Simulation summary

Rb2AgAsF6 (space group Fm-3m, No. 225) (lattice fixed to that of Rb2NaAsF6) was studied in LDA, where its mean electronic relative permittivity equals 3.312, its long-wavelength refractive index (mean over directions) equals 1.820 and its birefringence (extraordinary less ordinary index) equals 0.000.
ordered BaCaSi0.5Ge0.5S4 (space group Pm, No. 6) was studied in r2SCAN+D3(BJ)-ATM, where its mean electronic relative permittivity equals 4.647 and its long-wavelength refractive index (mean over directions) equals 2.156.
ordered Cs0.5Na2.5H2F (space group Cmmm, No. 65) was studied in PBEsol, where its mean electronic relative permittivity equals 2.884 and its long-wavelength refractive index (mean over directions) equals 1.698.
Within r2SCAN+D3(BJ), Rb2PdO2 (space group Immm, No. 71) is found to have a mean electronic relative permittivity of 4.250 and a long-wavelength refractive index (mean over directions) of 2.062.
When ZnSe (F-43m) is measured, the electronic permittivity is 5.9 and the refractive index is 2.66 (zincblende, wavelength within 546-633 nm). cubic zinc monoselenide was studied in r2SCAN, where its mean electronic relative permittivity equals 6.407, its long-wavelength refractive index (mean over directions) equals 2.531 and its birefringence (extraordinary less ordinary index) equals 0.000.
Within LDA, Ag6As2O6SeS (space group R3, No. 146) (remark: doubtful) is found to have a mean electronic relative permittivity of 8.302 and a long-wavelength refractive index (mean over directions) of 2.881.
Within LDA, Cs2NaAlF6 (space group Fm-3m, No. 225) is found to have a mean electronic relative permittivity of 2.322, a long-wavelength refractive index (mean over directions) of 1.524 and a birefringence (extraordinary less ordinary index) of 0.000.
YWN3 (space group R3c, No. 161) (under 10 GPa pressure) was studied in LDA, where its mean electronic relative permittivity equals 13.46 and its long-wavelength refractive index (mean over directions) equals 3.668.